bismite (Bi<sub>2</sub>O<sub>3</sub>) / r2SCAN / lattice constant a: 5.881 Å / lattice constant b: 8.178 Å / lattice constant c: 7.497 Å / density: 9.308 g/cm³ / mean distance to the nearest neighbour: 2.160 Å / β of the conventional cell: 112.8 ° [measured: a = 5.849, b = 8.166, c = 7.51 Å (monoclinic alpha, P21/c setting, on the paper's own axes), density 9200 kg/m³ (bismite, 298 K)]
NiSe in #131 / LDA / mean Fermi velocity: 1.955 10⁵ m/s
B2 ZnCu / PET-OMat-S (machine-learned potential) (remark: without LO-TO splitting) / highest zone-center phonon: 195 cm-1
TiZn<sub>2</sub> in #227 / PBEsol / density of states within about 0.2 eV of the Fermi level: 0.766 states/eV per atom / spin polarisation near the Fermi level: -24.74 % / shear modulus (Hill average): 72.73 GPa / Young's modulus (Hill average): 181.9 GPa / elastic constant C11: 217.3 GPa / elastic constant C12: 73.53 GPa
ordered Hf<sub>0.5</sub>Zr<sub>0.5</sub>O<sub>2</sub> in #59, under biaxial strain of -1.6% in the (001) plane / PBE / hole mass (harmonic mean over directions): 1.221 m_e / energy relative to the unstrained cell: 10.69 meV/atom / mean in-plane stress, positive in tension: -9.217 GPa
Au<sub>2</sub>O in the cuprite structure / PBEsol (remark: doubtful) / mean distance to the nearest neighbour: 2.027 Å / lattice constant a: 4.681 Å / mean distance from the Au site to its 2 nearest neighbours: 2.027 Å
ordered TaW<sub>0.5</sub>Mo<sub>0.5</sub>Se<sub>4</sub> in #156, -0.75% [11-20] uniaxial strain / LDA / density of states within about 0.4 eV of the Fermi level: 0.360 states/eV per atom
PbGeZrTiO<sub>6</sub> in #25 / MACE-MPA-0 (machine-learned potential) (remark: doubtful: it relaxed to a cell whose proportions differ from the given one's by over 8%) / volume: 14.7 Å³/atom
ordered CdSe<sub>0.5</sub>Te<sub>0.5</sub> in #115 / PBE / volume: 33.0 Å³/atom
Cs2Sn2Br3I3 in Cmmm / HSE06@PBE / calculated smallest direct gap: 0.479 eV [measured: Cs2Sn2Br3I3 (alloy, Pm-3m): band gap 1.56 eV (diffuse reflectance)]
Y<sub>3</sub>TlZnP<sub>4</sub> in #215, under biaxial strain of -0.8% in the (001) plane / HSE06@PBE / calculated band gap: 1.43 eV
NaH in #225 / PBE+D3 / mean electronic relative permittivity: 3.140 / long-wavelength refractive index (mean over directions): 1.772 / birefringence (extraordinary less ordinary index): 0.000 [measured: refractive index 1.47 (B1, at 589 nm)]